Compound & Space group & Case & Functional & Remark & Result & observed \\
\hline
GaBAsSb & Pmm2, no. 25 & - & DFT (PBE) & - & lowest ω$_{opt}$(Γ) (< 0 if imaginary) 69.68 cm^-1 & - \\
Mo$_2$Te$_3$S & - & 2D form, +4.8% biaxial strain in its plane & Stillinger-Weber (force field) & without LO-TO splitting & top zone-centre optical mode 444 cm^-1 & - \\
Ba2TiRuO6 & P4/mmm & - & rVV10 & - & magnetic moment per atom 0.08 μ_B/atom & - \\
Rh & Fm$\bar{3}$m, no. 225 & at 5 GPa & WC & - & V/N 13.4 A^3/atom & Rh (Fm-3m) at ambient pressure: volume = 13.75 Å³/atom (diffraction) \\
AlBNP & Cm, no. 8 & +1% uniaxial strain along [001], other dimensions held & r2SCAN meta-GGA & - & mean NN distance 1.801 Å; minimum distance from B to its nearest neighbors 1.584 Å; d$_{max}$ from B to its first coordination shell 1.983 Å & - \\
HgCdSeTe & R3m, no. 160 & - & DFT-LDA & - & ΔH$_f$ -0.31 eV atom⁻¹ & - \\
NbV & Cmmm, no. 65 & - & DFT (PBE) & - & d$_{max}$ from Nb to its first coordination shell 3.209 Å & - \\
rhombohedral AgSbTe$_2$ & - & - & PBEsol+SOC & - & average DOS within approximately ±0.2 eV of the Fermi level 0.250 states/eV per atom & - \\
wurtzite CdS & P6$_3$mc, no. 186 & -1.2% uniaxial strain along [0001] & DFT (PBEsol) & - & calculated min. direct gap 1.128 eV & unstrained CdS (wurtzite, P63mc): band gap = 2.53 eV (300 K) \\
FeSi-type RuSi & - & +1.5% biaxial strain in the (110) plane & DFT (PBE) & - & ΔE vs. the undeformed cell 7.207 meV/atom; direction-averaged in-plane stress σ$_{ip}$ (positive for tension) 5.693 GPa & - \\
clinoenstatite (MgSiO$_3$) & P2$_1$/c, no. 14 & -0.8% biaxial strain in the (010) plane & HSEsol & - & calculated energy gap 6.68 eV & unstrained MgSiO3 (enstatite, Pbca): band gap = 8.8 eV (300 K, normal-incidence specular reflectance) \\
SiC & P$\bar{6}$m2, no. 187 & - & SevenNet-l3i5 (machine-learned potential) & - & energy difference ΔE with respect to the R3m phase 1230 meV/atom & - \\
Sc$_5$Al$_2$Sb$_7$ & C2/m, no. 12 & - & SevenNet-l3i5 (machine-learned potential) & - & V/N 25.3 A^3/atom & - \\
rock-salt TaC & Fm-3m & - & revPBE & - & bulk modulus 321 GPa & bulk modulus = 283 GPa (rock salt, single crystal, from measured single-crystal elastic constants) \\
Nb$_3$TiO$_8$ & Cmmm, no. 65 & -3% uniaxial strain along [010] & DFT (PBE) & doubtful & minimum distance from Ti to its nearest neighbors 1.924 Å & - \\
ZrTiSi2 & Pmn21 & - & r2SCAN meta-GGA & - & V/N 16.2 A^3/atom & - \\
InAlS3 & Cm & -3% uniaxial strain along [010] & PBE+D3(BJ) & - & calculated min. direct gap 1.778 eV & - \\
Ni$_7$Ru & Fm$\bar{3}$m, no. 225 & - & AM05 & doubtful: it includes the strain energy of another functional's geometry & ΔH$_f$ 0.08 eV atom⁻¹ & - \\
MoIr & Pm$\bar{3}$m, no. 221 & - & RPBE & - & ΔH$_f$ 0.31 eV atom⁻¹ & - \\
LaYSc$_2$O$_6$ & Pm, no. 6 & - & DFT (PBE) & - & average electron effective mass 1.14 m₀ & - \\
moschelite (HgI) & I4/mmm, no. 139 & - & r2SCAN+D3(BJ) & - & V/N 35.9 A^3/atom & volume = 35.39 Å³/atom (diffraction) \\
Ti$_4$C$_3$N & R$\bar{3}$m, no. 166 & -2% biaxial strain in the (0001) plane & DFT (PBE) & - & V/N 9.7 A^3/atom & - \\
SnSi$_4$ & R3m, no. 160 & -0.75% biaxial strain in the (0001) plane & DFT (PBE) & - & calculated energy gap 0.00 eV & - \\
In$_2$GaAlO$_6$ & Cm, no. 8 & -3% uniaxial strain along [010] & DFT (PBE) & - & average electron effective mass 0.22 m₀ & - \\